Calculated properties

Ce3BiO4 (P4/mmm) by r²SCAN → largest atomic moment 0.62 μB, magnetisation 0.00 T, size of the spin polarisation at Fermi level 0.00 %
intermetallic ScZrSn (P6$_{3}$/mmc, no. 194) by r²SCAN (remark: the magnetic order is undecided) → largest atomic moment 0.29 μB, magnetisation 0.11 T, size of the spin polarisation at Fermi level 28 %, lead of parallel spins over the best other order 1 meV per magnetic atom
kanonaite (MnAlSiO$_{5}$) by r²SCAN+U → largest atomic moment 3.26 μB, magnetisation 0.00 T, lead of parallel spins over the best other order -53 meV per magnetic atom
SrNi$_{4}$O$_{8}$ (strontium nickel oxide) (R-3m, no. 166) by r²SCANh → largest atomic moment 1.69 μB, magnetisation 0.00 T, lead of parallel spins over the best other order -4 meV per magnetic atom
intermetallic Zr$_{2}$CoNi (Fm-3m, no. 225) by r²SCAN → largest atomic moment 1.49 μB, magnetisation 0.03 T, size of the spin polarisation at Fermi level 4 %, lead of parallel spins over the best other order 5 meV per magnetic atom
Ce$_{3}$CoC$_{4}$ (cerium cobalt carbide) (Immm, no. 71) by r²SCAN → largest atomic moment 1.53 μB, magnetisation 0.00 T, size of the spin polarisation at Fermi level 0.00 %, lead of parallel spins over the best other order -55 meV per magnetic atom
AlTi2O5 (C2/m) by r²SCAN (remark: the magnetic order is undecided) → largest atomic moment 0.42 μB, magnetisation 0.13 T, size of the spin polarisation at Fermi level 100 %, lead of parallel spins over the best other order 0.0 meV per magnetic atom
Fe5Ni3 (P4/mmm) by r²SCAN → largest atomic moment 2.95 μB, magnetisation 2.06 T, size of the spin polarisation at Fermi level 58 %, lead of parallel spins over the best other order 29 meV per magnetic atom [lab value: Fe0.625Ni0.375 (alloy): saturation moment per atom 1.914 μB (2 K, mean moment, mainly fcc)]
Ca4IrO6 (R-3c) by r²SCAN (remark: the magnetic order is undecided) → largest atomic moment 0.46 μB, magnetisation 0.08 T, size of the spin polarisation at Fermi level 100 %, lead of parallel spins over the best other order 4 meV per magnetic atom [lab value: ordered moment 0.42 μB (for Ir, 4 K, neutron powder diffraction)]
intermetallic Mn$_{2}$ZnGa (P4/mmm, no. 123) by r²SCAN → largest atomic moment 3.65 μB, magnetisation 0.00 T, size of the spin polarisation at Fermi level 0.00 %, lead of parallel spins over the best other order -55 meV per magnetic atom
intermetallic MnCo (Pm-3m, no. 221) by r²SCAN+rVV10 → largest atomic moment 3.00 μB, magnetisation 2.07 T, size of the spin polarisation at Fermi level 86 %, lead of parallel spins over the best other order 55 meV per magnetic atom
åkermanite-type Ba$_{2}$CoGe$_{2}$O$_{7}$ by r²SCAN+U+rVV10 → largest atomic moment 2.51 μB, magnetisation 0.00 T, lead of parallel spins over the best other order -3 meV per magnetic atom [lab value: ordered moment 2.7 μB (melilite type, orthorhombic Cmm2 description, single crystal, for Co, 4 K, spherical neutron polarimetry), saturation moment per atom 0.275 μB (in a saturating field, in the basal plane, 4 K, magnetization)]
La$_{4}$Ge$_{2}$Bi (I-42d, no. 122) by r²SCAN (remark: the magnetic order is undecided) → largest atomic moment 0.07 μB, magnetisation 0.04 T, size of the spin polarisation at Fermi level 33 %, lead of parallel spins over the best other order 2 meV per magnetic atom
K$_{4}$RuO$_{4}$ (potassium ruthenium oxide) (I4/m, no. 87) by r²SCAN+rVV10 (remark: the magnetic order is undecided) → largest atomic moment 0.99 μB, magnetisation 0.15 T, lead of parallel spins over the best other order 1 meV per magnetic atom
half-Heusler TiNiSb by r²SCAN+rVV10 → largest atomic moment 0.41 μB, magnetisation 0.00 T, size of the spin polarisation at Fermi level 0.00 %, lead of parallel spins over the best other order -7 meV per magnetic atom
intermetallic Pu$_{2}$Ga (P6$_{3}$/mmc, no. 194) by r²SCAN → largest atomic moment 5.43 μB, magnetisation 0.00 T, size of the spin polarisation at Fermi level 0.00 %, lead of parallel spins over the best other order -10 meV per magnetic atom